Simulation summary

Calculations on monoclinic ordered NbAs0.25P0.75 (C2) (shear strain of +4.5% between the [001] and [010] directions) with PBEsol (remark: doubtful) yield a DOS near E_F (about ±0.2 eV) of 0.119 states/eV per atom.
Calculations on rhombohedral ordered Ge0.125Si0.875 (R3) with LDA yield a wavenumber of the lowest-lying optical phonon at the Brillouin zone centre (negative if imaginary) of 127.6 cm-1.
With PBE, we obtain for tetragonal Ru2Ge3 (I4/mmm) an average volume per atom of 14.9 A^3/atom. Experimentally, Ru2Ge3 (Pbcn) has a volume of 14.68 Å³/atom (diffraction).
With LDA, we obtain for tetragonal ordered SrZr0.5Hf0.5O3 (P4/mmm) (remark: doubtful) a hole effective mass m_h* harmonically averaged over directions of 1.244 m0.
With LDA, we obtain for fcc aluminum (starting from cubic close packing) an average volume per atom of 15.8 A^3/atom. As measured, it has a volume of 16.41 Å³/atom (diffraction).
Calculations on stage-1 rubidium graphite (uniaxially strained by -2.25% along [010]) with r²SCAN yield an average volume per atom of 13.1 A^3/atom.
Calculations on orthorhombic AgCuIn2Se4 (Aem2) with PBE yield a ρ of 5.449 g/cm3, a mean nearest-neighbor separation of 2.504 Å, a lattice constant a of 8.484 Å, a cell parameter along the b axis of 8.496 Å and a c-axis lattice parameter of 12.12 Å.
With PET-MAD-S 1.6 (machine-learned potential), we obtain for trigonal BaCd2Sb2 (P-3m1) an average volume per atom of 32.7 A^3/atom.